Calculated properties

Experimentally, MoN (P63mc) has a volume of 10.01 Å³/atom (diffraction). Calculations on δ2-MoN with GGA-PBEsol yield a volume per atom of 9.8 Å^3/atom.

With PBE+D3(BJ), we obtain for Pt3SSe5 (space group #156) ((0001) biaxial strain, ε = -2%) an a of 3.666 Å, a unit-cell edge length c of 14.76 Å, a mass per unit volume of 9.779 g cm⁻³, a mean nearest-neighbor separation of 2.487 Å, a shortest bond length from Se to its first coordination sphere of 2.496 Å and a longest Se–X distance (X = first-shell neighbor) of 2.506 Å.

Calculations on InY6Li (space group #187) (at the lattice parameters of CaY6Li) with r²SCAN yield a mean density of states in a window of roughly ±0.2 eV centred on E_F of 1.367 states/eV per atom.

Calculations on CdZnSe2 (space group #156) with PET-OMat-S+D3(BJ) (machine-learned potential) yield a volume per atom of 25.6 Å^3/atom.

With GGA-PBEsol, we obtain for Ba2ZrSnO6 (space group P4/mmm) (remark: doubtful) a m_h* (harmonic average over directions) of 1.311 m_e.

Calculations on Ag2SnBr6 (space group #225) with GGA-PBEsol yield a lowest q = 0 optical phonon frequency ν_opt (minus sign if imaginary) of -97.01 cm⁻¹.

Calculations on SnGeC6 (space group #111) with GW (G₀W₀@PBE) yield a computed direct gap E_g,dir of 1.563 eV.

With GW (G₀W₀@PBE), we obtain for TiSi5C6 (space group #156) a computed energy gap of 1.93 eV.

When RbF (Fm-3m) is measured, the static permittivity is 6.48 (NaCl type). Calculations on B1 RbF with GGA-PBE yield a static dielectric constant κ of 7.3.

With GGA-PBEsol, we obtain for HfZrO4 (space group #115) ((001)-plane biaxial strain: +1.5%, cell clamped out of plane) a strain energy per atom of 8.721 meV per atom and a mean in-plane stress σ_∥ (positive = tensile) of 8.728 GPa.

With revPBE, we obtain for MnFePtNi (space group #47) ((100)-plane biaxial strain: +2%, cell clamped out of plane) (remark: not the ground state) a mean density of states in a window of roughly ±0.2 eV centred on E_F of 1.091 states/eV per atom, a spin polarisation near the Fermi level of -22.13 % and a highest spin moment of any atom of 3.229 Bohr magnetons.

Experimentally, CrSb2 (I4/mcm) has a saturation moment per atom of 0.4 μB (saturation moment). With revTPSS, we obtain for CuAl2-type CrSb2 (space group #140) (opposite spins on successive (001) layers) a total magnetic moment per atom of 0.00 μ_B/atom.

With revPBE, we obtain for AuAgSn3 (space group #5) (+4.5% strain applied along the [100] axis) a computed energy gap of 0.00 eV.

With vdW-DF, we obtain for ZrSn4S10 (space group #164) a volume per atom of 25.6 Å^3/atom.

With GGA-PBEsol, we obtain for AgAl (space group #123) a mass per unit volume of 6.941 g cm⁻³, a mean nearest-neighbor separation of 2.818 Å, an a of 2.874 Å, a unit-cell edge length c of 3.906 Å and a ⟨d_NN⟩ (Al site, 12-fold coordination) of 2.837 Å.

Calculations on a sheet of ZrSSe with HSE (remark: doubtful) yield a conduction band minimum below the vacuum level of 4.89 eV.

Calculations on MoTaN2 (space group #58) with PET-MAD-S 1.6 (machine-learned potential) yield a lowest q = 0 optical phonon frequency ν_opt (minus sign if imaginary) of -185.6 cm⁻¹.

Calculations on Pt4GePb (space group P-6m2) with PET-MAD-S 1.6 (machine-learned potential) yield an elastic stiffness constant C11 of 164.9 GPa, an elastic stiffness constant C12 of 242.2 GPa, an elastic stiffness constant C13 of 113.1 GPa, an elastic stiffness constant C33 of 236.8 GPa and an elastic stiffness constant C44 of 7.86 GPa.

Calculations on Ti2AlN3 (space group P63mc) (on the lattice of In2AlN3) with LAK yield a mean density of states in a window of roughly ±0.4 eV centred on E_F of 0.530 states/eV per atom.

Calculations on Ga2AlBP4 (space group #6) ((001)-plane biaxial strain: -4.5%, cell clamped out of plane) with RPBE+D3 yield a strain energy per atom of 60.14 meV per atom and a mean in-plane stress σ_∥ (positive = tensile) of -12.76 GPa.

Calculations on Zn2SnGeO6 (space group #146) ((0001) biaxial strain, ε = +2.4%) with LDA yield an out-of-plane strain ε_⊥ for the (0001) orientation of -2.022 %.

Calculations on Pb2ZnBr6 (space group I4/mmm) with rVV10 yield a lowest q = 0 optical phonon frequency ν_opt (minus sign if imaginary) of -51.46 cm⁻¹.

Calculations on Ge3SiO8 (space group #12) (+1% strain applied along the [001] axis) with WC yield a computed direct gap E_g,dir of 2.286 eV.

Calculations on TiMoN (space group #43) with GGA-PBE yield a volume per atom of 12.2 Å^3/atom.